DFT results

Compound & Space group & Functional & Remark & Result & measured \\
\hline
hexagonal GaTe & P63/mmc & HSE06+D3 & - & theoretical lowest direct bandgap 1.19 eV; theoretical band gap including spin-orbit coupling 0.64 eV; theoretical density 5.73 g/cc; energy relative to competing phases -63 meV/atom & GaTe (P63/mmc): smallest direct gap 1.45 eV (film, optical transmission); GaTe (monoclinic, C2/m): density 5.44 g/cm³ \\
Na2Li4LaSb2As & No. 160 & HSE06 hybrid DFT & - & theoretical lowest direct bandgap 1.53 eV; theoretical band gap including spin-orbit coupling 0.62 eV & - \\
LiCaMg3N3 (lithium calcium magnesium nitride) & No. 160 & HSE06 hybrid DFT & - & theoretical lowest direct bandgap 3.28 eV & - \\
CeSc2In9(BO3)12 & No. 149 & HSE06 hybrid DFT & - & theoretical lowest direct bandgap 2.78 eV; theoretical band gap including spin-orbit coupling 2.74 eV & - \\
MgCoGaO4 & Imma & HSE06 hybrid DFT & - & theoretical lowest direct bandgap 4.22 eV & - \\
DyY3S6 (dysprosium yttrium sulfide) & No. 11 & HSE06 hybrid DFT & 4f levels left out & theoretical lowest direct bandgap 1.57 eV; theoretical band gap including spin-orbit coupling 1.52 eV & - \\
LaVO4 & Cmce & HSE06 hybrid DFT & - & theoretical lowest direct bandgap 4.65 eV; theoretical band gap including spin-orbit coupling 4.65 eV & LaVO4 (monoclinic monazite, P21/c): band gap 3.5 eV (powder) \\
TiSb2O6(OH)2 & C2/m & HSE06 hybrid DFT & - & theoretical lowest direct bandgap 2.42 eV & - \\